Computed values

- Ta<sub>3</sub>Nb<sub>2</sub>W (P2<sub>1</sub>/m): r2SCAN meta-GGA avg. Bader charge (Ta) 0.09 e, avg. Bader charge (Nb) 0.29 e, avg. Bader charge (W) -0.86 e
- ZnCoGe<sub>2</sub>O<sub>6</sub> (P2<sub>1</sub>/c): r²SCAN+U shifted to the HSE06 gap principal refractive index at 589 nm (axis inclined 37° to c) 1.88, RI at 589 nm (along b) 1.90, refractive index n at 24° from [100] (λ = 589 nm) 1.91
- CaNi(CO3)2 (R-3): r²SCAN+U ab-plane hole mass 1.9 m_0, hole mass parallel to the c-axis 5.9 m_0
- KNa2RhF6 (P21/c): r²SCAN shifted to the HSE06 gap direct absorption onset at α = 1 μm⁻¹ 4.76 eV, calculated onset energy in excess of the band gap E<sub>g</sub> 0.04 eV, direct absorption onset at α = 10 μm⁻¹ 7.90 eV, α<sub>dir</sub>(589 nm) 0.00 per μm, ideal solar conversion efficiency of a 0.5 micron thick PV cell without phonon-assisted absorption 0.0 %
- Y<sub>2</sub>CuAg (P4/mmm): r2SCAN meta-GGA average QTAIM atomic volume of Y 17.0 Å^3, average QTAIM atomic volume of Cu 26.2 Å^3, average QTAIM atomic volume of Ag 29.3 Å^3
- RhIrPd (P-3m1): r2SCAN meta-GGA bulk modulus 269 GPa
- Ag2CdSiSe4 (I-42m): r²SCAN+rVV10 principal component of the electric field gradient at the silver site -4.15 ×10²¹ V/m², asymmetry parameter of the electric field gradient at Ag 0.00, principal component of the electric field gradient at the cadmium site 7.82 ×10²¹ V/m², asymmetry parameter of the electric field gradient at Cd 0.00, principal component of the electric field gradient at the silicon site -0.025 ×10²¹ V/m², asymmetry parameter of the electric field gradient at Si 0.00
- Ra<sub>2</sub>EuB<sub>6</sub>O<sub>12</sub> (R-3): HSE06 hybrid DFT calculated band gap E<sub>g</sub> 1.96 eV
- Cu<sub>2</sub>Au<sub>4</sub>Zn (I4/mmm): r2SCAN meta-GGA reflectivity (450 nm) 59 %, reflectivity (550 nm) 68 %, reflectivity (633 nm) 77 %, reflectivity (650 nm) 79 %
- Ca<sub>3</sub>Ni<sub>4</sub>As<sub>4</sub> (Pmmm): r2SCAN meta-GGA 3d-projected local density of states at the Fermi level per eV per calcium atom 0.20, 3d-projected local density of states at the Fermi level per eV per nickel atom 0.79, 4s-projected local density of states at the Fermi level per eV per arsenic atom 0.017, 4p-projected local density of states at the Fermi level per eV per arsenic atom 0.32
- ScRhAu<sub>2</sub> (P4/mmm): r2SCAN meta-GGA bulk modulus 166 GPa
- C10H10O2S2 (C2/c): r²SCAN+rVV10 ratio of bulk modulus to shear modulus 2.24, longitudinal wave speed c<sub>L</sub> 3.67 km s⁻¹, transverse speed of sound 1.94 km s⁻¹, Debye velocity 2.17 km s⁻¹, Θ<sub>D</sub> 299 K, κ<sub>ph</sub>,min 0.90 W/m·K
- rhombohedral ThH2I2 (No. 166): r²SCAN+rVV10 average QTAIM atomic volume of Th 20.0 Å^3, average QTAIM atomic volume of H 6.5 Å^3, average QTAIM atomic volume of I 42.3 Å^3
- Mo<sub>3</sub>Te<sub>2</sub>Se<sub>7</sub>Br<sub>10</sub> (P-1): r²SCAN+rVV10 shifted to the HSE06 gap principal refractive index at 589 nm (axis inclined 29° to c) 2.70, refractive index n at 47° from [100] (λ = 589 nm) 2.78, refractive index n at 46° from [100] (λ = 589 nm) 2.84
- CdIrF6 (R-3): r2SCAN meta-GGA m(Ir) 0.52 μ_B, m(F) 0.04 μ_B
- K<sub>4</sub>Fe<sub>4</sub>(PO<sub>4</sub>)<sub>5</sub> (Cc): r²SCAN+U distance to the convex hull 0.0 meV atom⁻¹, mass per unit volume 3.14 g/cm3
- RbSrSb (Pnma): r²SCAN+rVV10 distance to the convex hull 0.0 meV atom⁻¹, atomisation energy per atom 2.84 eV/atom, mass per unit volume 3.95 g/cm3, formation energy with SOC -0.981 eV/atom
- C5H5CoN7O2 (P21/c): r²SCAN+rVV10 atomic volume 10.1 A^3/atom; vs measured: volume = 10.47 Å³/atom (293 K, diffraction)
- UCr6P4 (Pmmn): r2SCAN meta-GGA avg. Bader charge (U) 1.46 e, avg. Bader charge (Cr) 0.71 e, avg. Bader charge (P) -1.43 e
- RhRuNbO6 (P-31c): r2SCAN meta-GGA worst-axis ρ<sub>0λ</sub> 52.9 ×10⁻¹⁶ Ω m², transport spin polarization -100 %
- BaSrPdO4 (I4mm): r2SCAN meta-GGA ω<sub>p</sub> 1.69 eV, v<sub>F</sub>,rms 2.31 ×10⁵ m/s, bulk resistivity × electron mean free path 59.9 ×10⁻¹⁶ Ω m², smallest intraband plasma frequency 0.20 eV, largest principal plasma frequency 2.07 eV, ρλ product along the best axis 40.7 ×10⁻¹⁶ Ω m²
- Ba<sub>4</sub>TeSe<sub>3</sub> (I4/mmm): r²SCAN+rVV10 hydrostatic pressure coefficient of the energy gap -48.9 meV/GPa, calculated hydrostatic deformation potential of the gap (dE_g/dlnV) 1.86 eV, calculated derivative of the smallest direct gap with respect to ln V 1.86 eV, bulk modulus −V(∂P/∂V) 38.0 GPa
- Sn<sub>6</sub>PTe<sub>3</sub>Se<sub>2</sub> (C2/m): r²SCAN+rVV10 d<sub>NN</sub>(Sn–P) 2.83 Å, d<sub>NN</sub>(Sn–Se) 2.98 Å, d<sub>NN</sub>(Sn–Te) 3.08 Å
- BaSrGa2Ge2 (P63/mmc): r2SCAN meta-GGA atomic volume 26.3 A^3/atom
- Cs<sub>2</sub>Cu<sub>3</sub>NiF<sub>10</sub> (P-1): r²SCAN+U electron effective mass along a direction 20° from [001] 4.1 m_0, electron eff. mass (19° off the (100) normal) 4.9 m_0, electron effective mass m<sub>e</sub>* (16° off the b-axis) 17 m_0
- CuMg(SO<sub>4</sub>)<sub>2</sub> (P2<sub>1</sub>/c): r2SCAN meta-GGA hydrostatic pressure coefficient of the energy gap 0.0 meV/GPa, calculated hydrostatic deformation potential of the gap (dE_g/dlnV) 0.00 eV, calculated derivative of the smallest direct gap with respect to ln V -0.36 eV, log-log slope of magnetic moment versus volume -0.02, bulk modulus −V(∂P/∂V) 57.7 GPa
- VPd<sub>14</sub>Sn (P4/mmm): r2SCAN meta-GGA d<sub>NN</sub>(V–Pd) 2.73 Å, distance between nearest palladium atoms 2.74 Å, d<sub>NN</sub>(Pd–Sn) 2.77 Å
- Ba<sub>4</sub>(HF<sub>2</sub>)(PF<sub>6</sub>)<sub>3</sub>F<sub>4</sub> (P-1): r2SCAN meta-GGA occupation n_5p per Ba atom 5.9, mean energy of the filled barium 5p states measured from the valence band edge -8.88 eV, occupation n_3p per P atom 0.8, mean energy of the filled phosphorus 3p states measured from the valence band edge -6.89 eV, occupation n_1s per H atom 0.3, mean energy of the filled hydrogen 1s states measured from the valence band edge -5.44 eV
- Ta<sub>4</sub>Nb<sub>3</sub>Mn (P4/mmm): r2SCAN meta-GGA net magnetization 0.00 μB per atom
- MnCr<sub>2</sub>GeS<sub>6</sub> (R3): r2SCAN meta-GGA atomic volume 17.7 A^3/atom
- bismuth indate (BiInO<sub>3</sub>) (Pcca): r2SCAN meta-GGA energy separation ΔE to the next valence band 0.00 eV
- C<sub>7</sub>H<sub>6</sub>Cl<sub>2</sub>N<sub>2</sub>S (P-1): r²SCAN+rVV10 average QTAIM atomic volume of C 9.6 Å^3, average QTAIM atomic volume of H 4.6 Å^3, average QTAIM atomic volume of N 14.9 Å^3, average QTAIM atomic volume of S 31.4 Å^3, average QTAIM atomic volume of Cl 28.2 Å^3